- CuCd4As3 (space group P-6m2), at 1 GPa: PBEsol change in cell volume -1.899 %
- 2H delafossite AlCuO2, under 4 GPa: PBEsol change in cell volume -2.184 %
- GeSiO4 (space group Pc), under biaxial strain of +3% in the (001) plane: PBE0@PBE calculated minimum direct energy gap 7.440 eV
- CoMgO2 (space group P4/mmm): AM05 total magnetic moment per atom 0.39 μB/atom
- C15 Al2Ca: PBEsol near-Fermi-level density of states (DOS, window half-width ≈ 0.2 eV) 0.469 states/eV per atom, modulus of rigidity (Hill average) 45.00 GPa, VRH-averaged elastic modulus E 107.7 GPa, C11 118.0 GPa, C12 29.85 GPa, C44 45.62 GPa [experiment: Young's modulus 85.5 GPa (nanoindentation), C11 97 GPa]
- HfPtS2Se2 (space group P-3m1): GW (G0W0 from PBE) calculated minimum direct energy gap 1.478 eV
- Fe2Ru3Ni3 (space group Pmmm): r2SCAN total magnetic moment per atom 0.98 μB/atom
- AlIn2As3 (space group Pm): r2SCAN shortest In–neighbor distance in the first coordination shell 2.595 angstrom, longest In bond length in the first coordination shell 2.652 angstrom
- CdBr2, 2D slab: PBEsol EA 3.85 eV
- In4Se3S (space group P3m1): HSE06@PBE calculated minimum direct energy gap 1.161 eV
- VNiLa2O6 (space group P4/mmm): PBEsol near-Fermi-level density of states (DOS, window half-width ≈ 0.2 eV) 0.343 states/eV per atom, spin polarisation near the Fermi level 51.09 %, maximum spin magnetic moment on a single atom 1.254 μ_B
- Mn (space group Im-3m): r2SCAN bulk modulus B0 306 GPa [experiment: Mn (I-43m): bulk modulus 119 GPa (298 K)]
- MgPbSe2 (space group R-3m): r2SCAN (remark: doubtful: it includes the strain energy of another functional's geometry) formation energy from the elements -1.02 eV/atom
- Al3CuCo (space group I4mm), under biaxial strain of -2% in the (001) plane: PBEsol a-axis lattice constant 2.782 angstrom, lattice parameter c 16.57 angstrom, crystallographic density Dx 5.268 g/cm^3, average nearest-neighbor distance ⟨dNN⟩ 2.488 angstrom, shortest Co–neighbor distance in the first coordination shell 2.427 angstrom, longest Co bond length in the first coordination shell 2.447 angstrom
- cubic TiPbO3, relaxed from Pm-3m: r2SCAN (remark: doubtful: it includes the strain energy of another functional's geometry) total-energy difference E − E_P4mm 27.51 meV per atom
- ZrHfPb2O6 (space group P4mm), under biaxial strain of +2% in the (100) plane: LDA CBM effective mass 0.34 m_0